First-principles data

## SnSiO4 (space group Cmmm), Ga substituting for Sn, under +2% of biaxial strain in the (001) plane ({001} on the underlying tetragonal axes), 1 in 4
GGA-PBEsol results
substitution energy: 0.68 eV

## copper thiochromite (CuCr2S4) (space group I4_1/amd, No. 141), neutral V_Cu center, 28-atom supercell, referenced to the pure elements
GGA-PBE results
formation energy: 1.22 eV

## AlInGaPSb2 (space group P2_1, No. 4)
HSE results
calculated widest gap near the Fermi level: 0.915 eV
calculated gap between filled and empty levels: 0.915 eV

## PtPb (space group P63/mmc), (10-10) surface, 11.2 Å film
GGA-PBEsol results
surface energy: 0.77 J/m²

## TaNbN (space group P3m1, No. 156)
GGA-PBEsol results
elastic constant C13: 202.0 GPa
elastic constant C33: 445.4 GPa
elastic constant C44: 116.7 GPa
Poisson's ratio (Hill average): 0.294
longitudinal speed of sound in a polycrystal: 6.072 km/s
transverse speed of sound in a polycrystal: 3.279 km/s

## Cd2Zn3S5 (11-20) surface (space group R3m, No. 160), film 3.9 angstroms in thickness
PBE+D3(BJ) results
electron affinity: 3.48 eV

## hafnium diselenide (HfSe2) (space group P-3m1, No. 164), Br_Se center, -3% biaxial strain in the (0001) plane, 1/18 doping
rev-vdW-DF2 results
calculated gap between filled and empty levels: 0.000 eV

## Ruddlesden–Popper Sr3Ti2O7 (space group I4/mmm, No. 139), La_Sr center (12-fold site), on 1 of 6 sublattice sites
MACE-MPA-0+D3(BJ) (machine-learned potential) results
substitution energy: -1.21 eV

## bcc indium (001) surface, film 9.3 angstroms in thickness
LDA results
work function: 4.08 eV
experiment: In (tetragonal, In type, I4/mmm): work function 4.08 eV

## CdSn3O4, Al substituting for Sn (site 1 of 2) in a sheet, 8.33% Al
r²SCAN results
remark: doubtful
work function: 3.78 eV

## Na2La2Sb2O (100) surface (space group Imm2, No. 44), film 4.7 angstroms in thickness
GGA-PBE results
ionization potential: 3.24 eV

## MoRu2Al (110) surface (space group Fm-3m, No. 225), film 6.4 angstroms in thickness
GGA-PBE results
density of states within about 0.2 eV of the Fermi level: 0.681 states/eV per atom

## WMoS3Se (space group P3m1), neutral W-on-Mo antisite, 24-atom cell
HSE results
calculated widest gap near the Fermi level: 1.250 eV
calculated gap between filled and empty levels: 1.250 eV

## alpha-germanium(IV) nitride
PBE+D3 results
remark: doubtful: it includes the strain energy of another functional's geometry
formation energy: -0.04 eV per atom
experiment: Ge3N4 (phase not stated): formation enthalpy -15.1 kcal/mol (298 K)

## Hf4Al2CN (space group P-3m1, No. 164)
vdW-DF-C09 results
density of states within about 0.2 eV of the Fermi level: 0.348 states/eV per atom

## hafnium titanate (HfTiO4) (space group C2/m, No. 12), (100) surface plane, film 15.2 angstroms in thickness
WC results
remark: doubtful: it includes the strain energy of another functional's geometry
surface energy: 1.12 J/m²

## P2S3 (space group P-1), sheet, 2 layers
PBE+D3(BJ) results
ionization potential: 5.52 eV

## wurtzite gallium antimonide (10-10) surface, film 3.7 angstroms in thickness
GGA-PBEsol results
mean distance to the nearest neighbour: 2.616 Å
distance between the film's outermost nuclei: 2.041 Å
shortest distance between two atoms: 2.616 Å

## Pb2CdS2Se (space group P-3m1, No. 164), neutral V_S center, 24-atom supercell, referenced to the pure elements
GGA-PBEsol results
remark: doubtful
formation energy: 2.23 eV

## BiSb3Te6 (space group Cm, No. 8), Sc_Sb center (site 2 of 3), on 1 of 9 sublattice sites
r²SCAN results
remark: doubtful: it includes the strain energy of another functional's geometry
substitution energy: -3.22 eV

## InGa (space group Pm-3m), (110) surface, 7.5 Å film
GGA-PBE results
remark: doubtful: it includes the strain energy of another functional's geometry
surface energy: 0.28 J/m²

## CaPbS2 (space group R-3m, No. 166)
GGA-PBEsol results
static dielectric constant: 26.3

## NbSSe (space group P3m1, No. 156)
PBE+D3(BJ) results
remark: doubtful
density of states within about 0.4 eV of the Fermi level: 0.700 states/eV per atom

## lanthanum oxytelluride (La2O2Te) (space group I4/mmm, No. 139)
SevenNet-0 (machine-learned potential) results
volume: 22.6 Å³ per atom
experiment: volume 22.26 Å³/atom (diffraction)